DFT results

crystal & space group & case & theory & volume per atom [A^3/atom] & observed \\
\hline
KIrTe2 & P-3m1 & - & PBEsol0 & 27.2 & - \\
RbMgSbI6 & P312 & at 6 GPa & r2SCAN meta-GGA & 35.7 & - \\
hexagonal Zr$_3$IrRhNiAl$_3$ & P$\bar{6}$ & - & SOGGA & 16.4 & - \\
ScHfZnGa & P4mm & - & MS0 & 18.0 & - \\
hexagonal W-Rh compound WRh$_3$ & P6$_3$/mmc & - & TM & 14.1 & volume 14.00 Å³/atom (diffraction) \\
orthorhombic Mo-Ru-Ag-Rh compound Mo$_2$Ru$_3$Ag$_2$Rh & Amm2 & - & optPBE-vdW & 15.2 & - \\
triclinic CuAg$_3$Si$_2$Se$_6$ & P1 & at 1.5 GPa & DFT (PBEsol) & 22.4 & - \\
Li6OTe2 & P-3m1 & - & r2SCAN meta-GGA & 16.5 & - \\
orthorhombic La-Pt-Zn-Ag compound La$_2$Pt$_4$ZnAg$_3$ & C222 & +1% biaxial strain in the (100) plane & r²SCAN+SOC & 20.6 & - \\
hexagonal Ti$_2$CSi & P6$_3$/mmc & - & optB86b-vdW & 12.8 & - \\
GaAl2P3 & I-4m2 & -1.2% uniaxial strain along [001] & GFN1-xTB (tight binding) & 21.7 & - \\
rhombohedral hafnium niobium carbide (HfNbC$_2$) & R3m & - & TM & 12.0 & - \\
TiMo7 & P4/mmm & - & HISS & 15.3 & - \\
tetragonal tantalum arsenide & I4$_1$md & - & AM05 & 17.0 & - \\
tetragonal beryllium mercury tin arsenide (BeHgSn$_2$As$_4$) & I$\bar{4}$2m & - & PET-MAD-S 1.6 (machine-learned potential) & 25.1 & - \\
A15 V$_3$Ir & - & - & PET-OMAD-S (machine-learned potential) & 13.2 & volume 13.70 Å³/atom (diffraction) \\